First-principles data

We ran vdW-DF-cx on Pt₂PdTeS₅ (Cm, #8) and found that its volume is 19.3 Å³ per atom.

When WPt2 (Immm) (-0.75% uniaxial strain along [100]) is calculated with r²SCAN+SOC, the calculated band gap is 0.00 eV.

When α-Sn (Fd-3m) is calculated with GGA-PBEsol, the volume is 35.0 Å³ per atom. When it is measured, the volume is 34.19 Å³/atom (diffraction).

When SnCa₃Sr₃S₈ (R3̄m, #166) (under uniaxial strain of -3% in the [112̄0] direction) is calculated with r²SCAN, the lattice constant a is 8.154 Å, the lattice constant c is 20.66 Å, the density is 3.237 g/cm³, the mean distance to the nearest neighbour is 2.752 Å, the shortest distance from S to its first shell of neighbours is 2.607 Å and the longest distance from S to its first shell of neighbours is 2.990 Å.

When Zn₂ScSbS₆ (R3, #146) is calculated with r²SCAN+rVV10, the energy of formation is -0.90 eV per atom.

We ran GGA-PBEsol on In₄PAs₂Sb (P4̄m2, #115) and found that its energy of formation is -0.14 eV per atom.

We ran GGA-PBEsol on PtCu3 (Pm-3m) (+2% uniaxial strain along [110]) and found that its volume is 12.4 Å³ per atom.

We ran r²SCAN on Co₃Fe₃Ti₂TaSi₃ (Imm2, #44) and found that its energy of formation is -0.50 eV per atom.

We ran HSE on RhTa₂ (I4/mcm, #140) (keeping the Ta₂Co lattice) and found that its calculated band gap is 0.00 eV.

When CuRu₂Hf₃ (P4/mmm, #123) is calculated with HISS+SOC, the density of states within about 0.2 eV of the Fermi level is 0.337 states/eV per atom.

We ran r²SCAN on KFrI₂ (R3̄m, #166) (-3% equibiaxial strain in (0001)) (remark: without LO-TO splitting) and found that its top optical phonon is 112 cm⁻¹.

We ran GGA-PBEsol on RuRh2Ag (P3m1) (on the lattice of RuCo2Ag) and found that its lowest optical phonon at the zone centre (negative if imaginary) is 93.38 cm⁻¹.

When CuYTeS (Cm, #8) is calculated with HSE, the mean electron mass is 0.70 electron masses.

When Na2SrGeBr6 (R3) is calculated with r²SCAN (remark: doubtful), the hole mass (harmonic mean over directions) is 4.120 m_e.

We ran HSEsol+SOC on Mo₄S₃SeTe₄ (P3m1, #156) and found that its calculated band gap is 0.00 eV.

When Ni₂Ti₂GeSi (R3m, #160) (keeping the Ti₂Pt₂GeSi lattice) is calculated with SevenNet-l3i5 (machine-learned potential) (remark: without LO-TO splitting), the top optical phonon is 238 cm⁻¹.

When h-MgO (P63/mmc) is calculated with LDA, the calculated smallest direct gap is 3.363 eV. In experiments on MgO (Fm-3m), the band gap is 7.8 eV (direct).

We ran r²SCAN+D3(BJ) on GaHgBr₄ (P1̄, #2) (at a pressure of 4.5 GPa) and found that its lowest optical phonon at the zone centre (negative if imaginary) is 25.96 cm⁻¹.

We ran GGA-PBEsol on scheelite-type calcium molybdate (+2% uniaxial deformation along [001], cell otherwise fixed) and found that its static permittivity is 12.1. Measurements on unstrained CaMoO4 (I41/a) find a static permittivity of 9.5 (ceramic, microwave frequency, sintered with Y2O3-Li2O aid).

When orthorhombic molybdenum monoboride is calculated with optB88-vdW, the volume is 10.5 Å³ per atom. Experiment gives MoB (I41/amd) a volume of 10.23 Å³/atom (diffraction).

We ran LAK on RbCsH₂Cl₄ (I422, #97) and found that its volume is 27.6 Å³ per atom.

When MnP-type nickel monosilicide (under uniaxial strain of +0.75% in the [010] direction) is calculated with r²SCAN, the lattice constant a is 5.076 Å, the lattice constant b is 3.391 Å, the lattice constant c is 5.537 Å, the density is 6.047 g/cm³, the mean distance to the nearest neighbour is 2.263 Å and the shortest distance from Ni to its first shell of neighbours is 2.263 Å. As measured, NiSi (Pnma) has a = 5.15, b = 3.35, c = 5.6 Å (powder, X-ray diffraction, on the paper's own axes). As measured, unstrained NiSi (orthorhombic, Pnma) has a density of 5.97 g/cm³ (calculated from X-ray lattice constants).

When PbMn₃ (P6₃/mmc, #194) is calculated with SevenNet-0 (machine-learned potential), the energy of formation is 0.43 eV per atom.

When MgRh5 (R32) is calculated with PET-OMat-S (machine-learned potential), the lowest optical phonon at the zone centre (negative if imaginary) is 91.12 cm⁻¹.